Calculations on a neutral Al_i center in monoclinic Ni6AlTe2 [Cm, no. 8] (relative to the pure elements, supercell of 36 atoms) with HSE06 hybrid DFT (remark: doubtful: it includes the strain energy of another functional's geometry) yield a defect formation enthalpy ΔHf of 0.0 eV.

Calculations on a film, in (100) orientation, of SrMg2Ir2 (around 11 Å in thickness, indices relative to the ordered structure's axes) with DFT (PBEsol) yield a unit-cell edge length a of 4.369 Å, a lattice constant b of 10.93 Å, a ⟨dNN⟩ of 2.636 Å and a thickness between the outermost atoms of 8.910 Å.

With MACE-MPA-0 (machine-learned potential), we obtain for orthorhombic LaCuO3 [Ama2, no. 40] a lowest optical phonon frequency at Γ (imaginary shown as negative) of 97.06 cm^-1.

Calculations on a film, in (11-20) orientation, of La6Co2Pd (film thickness ca. 14 Å, Miller–Bravais indices {10-10} in the hexagonal parent, Y substitution at the outermost La positions) with MVS yield a calculated E_gap of 0.0 eV.

Calculations on monoclinic AgAuC2N2S2 [Cc, no. 9] with DFT (PBEsol) yield a hole conductivity effective mass (directional harmonic mean) of 0.840 mₑ and a formation energy referenced to the C2/c phases of AgCNS and AuCNS of 1.394 meV atom⁻¹.

Calculations on tetragonal Mg2CuGaS4 [I-42m, no. 121] with DFT (PBEsol) yield a calculated max. energy gap near EF of 1.581 eV and a calculated occupied-unoccupied gap of 1.581 eV.

Calculations on a Sc_Zn center in ilmenite-type ZnSnO3 [R-3, no. 148] (site fraction 1/8) with optB88-vdW (remark: doubtful: it includes the strain energy of another functional's geometry) yield a ΔE_sub of -4.7 eV.

Calculations on tetragonal Ba2Bi [I4/mmm, no. 139] with r2SCAN meta-GGA yield a near-Fermi-level density of states (DOS, window half-width ≈ 0.4 eV) of 0.519 states/eV per atom.

Calculations on the cubic CoAl12 (001) surface [Im-3, no. 204] (film thickness 3.7 Å) with optPBE-vdW (remark: doubtful: the k-mesh, or the interpolation on it, may be too coarse) yield a near-Fermi-level density of states (DOS, window half-width ≈ 0.2 eV) of 0.554 states/eV per atom.

With BEEF-vdW, we obtain for the (11-20) surface of Y4PtZn2Al [R-3m] (12.4 Å film) a calculated E_gap of 0.0 eV.

Calculations on a neutral H_i center in tetragonal SrMo2Si2C [P4/mmm, no. 123] (periodic cell with 24 atoms) with rev-vdW-DF2 yield a near-Fermi-level density of states (DOS, window half-width ≈ 0.4 eV) of 0.478 states/eV per atom.

Calculations on tetragonal MnFe2CoNi2 [P4mm, no. 99] with r2SCAN meta-GGA yield a net magnetization of 1.9 μB/atom.

With MS-PBEl, we obtain for orthorhombic KAg3ZrSe2S2 [Cmm2, no. 35] a V/N of 29 Å³/atom.

With HISS, we obtain for a Hg_In center in tetragonal Mg5PdIn [P4/mmm, no. 123] (site fraction 1/4) a near-Fermi-level density of states (DOS, window half-width ≈ 0.4 eV) of 0.305 states/eV per atom.

Calculations on the (10-10) surface of PdRhSe3 [R-3] (7.3 Å film) with HSE06 hybrid DFT (remark: doubtful: it includes the strain energy of another functional's geometry) yield a γ_surf of 0.7 J m-2.

Calculations on a Bi_Se center (site 3 of 4) in rhombohedral Cd5HgSe6 [R3, no. 146] (site fraction 1/12) with BEEF-vdW (remark: doubtful: it includes the strain energy of another functional's geometry) yield a ΔE_sub of 2.4 eV.

With HSE06 hybrid DFT, we obtain for the tetragonal CaRuNiGa2 (100) surface [I-4m2, no. 119] (film thickness 6.2 Å) a work function φ of 3.9 eV.

Calculations on a neutral S_In center (1-fold site) in triclinic In2SiS3 [P-1, no. 2] (relative to the pure elements, supercell of 36 atoms) with HSE06 hybrid DFT (remark: doubtful: it includes the strain energy of another functional's geometry) yield a defect formation enthalpy ΔHf of 1.6 eV.

With PET-OMAD-S (machine-learned potential), we obtain for the (100) surface of CsLiMgS2 [I-4m2] (4.2 Å film) a γ_surf of 0.4 J m-2.

Calculations on the trigonal La2Pt3PdSn2 (11-20) surface [P3m1, no. 156] (film thickness 9.2 Å) with DFT (PBEsol) yield a calculated E_gap of 0.0 eV.

Calculations on a Cl_S center (next to 1 In, 1 Mg and 2 Sc) in orthorhombic MgScInS4 [Imma, no. 74] (site fraction 1/16) with BLYP (remark: doubtful: it includes the strain energy of another functional's geometry) yield a ΔE_sub of -0.2 eV.

Calculations on a Ge_Al center in cubic ordered Zr3In0.5Al0.5 [Pm-3, no. 200] (site fraction 1/4) with r²SCAN+D3(BJ)-ATM+SOC yield a ΔE_sub of -0.5 eV.

Calculations on the orthorhombic YNiIn2 (001) surface [Cmcm, no. 63] (film thickness 14.5 Å) with r2SCAN meta-GGA yield a γ_surf of 1.4 J m-2.

Calculations on cubic VCrFe2 [F-43m, no. 216] with DFT (PBEsol) yield a c44 of 124.9 GPa, a largest local magnetic moment (spin contribution) of 1.831 Bohr magnetons and a ν (Hill average) of 0.298.

Calculations on a neutral Rh_Zn center in tetragonal RhZn2Ga [P4/mmm, no. 123] (periodic cell with 32 atoms) with r2SCAN meta-GGA yield a near-Fermi-level density of states (DOS, window half-width ≈ 0.4 eV) of 0.347 states/eV per atom.

With HSE06 hybrid DFT, we obtain for the rhombohedral Sc4Zn3Si (10-10) surface [R-3m, no. 166] (film thickness 6.7 Å) a near-Fermi-level density of states (DOS, window half-width ≈ 0.2 eV) of 0.581 states/eV per atom.

With PET-OMAD-S (machine-learned potential), we obtain for Sr4In2Au6Sn7Ge [I-42m] a highest zone-center phonon frequency of the computed cell of 188.2 cm^-1.

Calculations on a neutral N_i center in tetragonal YRh5SnP2 [P4/mmm, no. 123] (periodic cell with 36 atoms) with HSE06 hybrid DFT yield a near-Fermi-level density of states (DOS, window half-width ≈ 0.4 eV) of 0.265 states/eV per atom.

Calculations on an Ag_Li center in cubic LiPd2 [Fd-3m, no. 227] (site fraction 1/8) with DFT (PBEsol) yield a near-Fermi-level density of states (DOS, window half-width ≈ 0.4 eV) of 0.447 states/eV per atom.

Calculations on Ir3Rh3Al2 [Pmmm] with vdW-DF3-opt1 yield a near-Fermi-level density of states (DOS, window half-width ≈ 0.4 eV) of 0.913 states/eV per atom.

Calculations on ScAlO3 perovskite with r2SCAN meta-GGA yield a unit-cell edge length a of 5.223 Å, a lattice constant b of 7.212 Å and a c lattice constant of 4.928 Å. In the lab, it shows a = 5.231, b = 7.2, c = 4.936 Å (293 K, diffraction, on the paper's own axes).

With r2SCAN meta-GGA, we obtain for the (110) surface of Hf2TiNi [P4/mmm] (8.8 Å film) a ⟨dNN⟩ of 2.617 Å, a vertical distance between the film's topmost and bottommost nuclei of 6.845 Å and a smallest interatomic separation of 2.500 Å.